Sr2GeSiN4 (space group I-4), on the lattice of Ca2GeSiN4 by r²SCAN+D3(BJ) => low-frequency dielectric constant 11.3
La2C2SO (space group Cm) by DFT (PBEsol) => low-frequency dielectric constant 18.9
Be2Cd2ZnHgS6 (space group Cm) by DFT (PBEsol) (remark: doubtful) => low-frequency dielectric constant 10.8
Cd4SSe2Te (space group I-42m) by DFT (PBEsol) (remark: doubtful) => low-frequency dielectric constant 11.5
La3LuO6 (space group P3m1), +3.6% uniaxial strain along [0001] by r²SCAN+D3(BJ) => low-frequency dielectric constant 24.7
CdIn2SiO6 (space group R3) by r2SCAN meta-GGA => low-frequency dielectric constant 13.6
zinc-blende magnesium selenide, +1.5% biaxial strain in the (001) plane by DFT (PBEsol) => low-frequency dielectric constant 7.3
CsRbBr2 (space group P-6m2), 1 + 1 superlattice by DFT (PBEsol) => low-frequency dielectric constant 5.4
15R-silicon carbide, at 20 GPa by DFT (PBEsol) => low-frequency dielectric constant 10.3 [observed: SiC (15R, R3m) at ambient pressure: static permittivity = 9.7 (in the basal plane)]
Cs3TeO4F (space group P-43m), +3% biaxial strain in the (111) plane by r²SCAN+D4 => low-frequency dielectric constant 7.6
K6S2Se (space group I4/mmm) by DFT (PBEsol) => low-frequency dielectric constant 6.2
Mg2ZnS2Se (space group Cmc2_1) by DFT (PBEsol) => low-frequency dielectric constant 7.7
ZnV2O6 (space group Amm2) by DFT (PBEsol) => low-frequency dielectric constant 15.2 [observed: ZnV2O6 (C2/m): static permittivity = 14.6 (polycrystal, microwave dielectric measurement)]
Al3InAs4 (space group P-43m), at 6 GPa by DFT (PBEsol) => low-frequency dielectric constant 11.9
K2MgGeO4 (space group I-4) by DFT (PBEsol) => low-frequency dielectric constant 8.9
Na2PbBr4 (space group Cmmm) by r2SCAN meta-GGA => low-frequency dielectric constant 9.5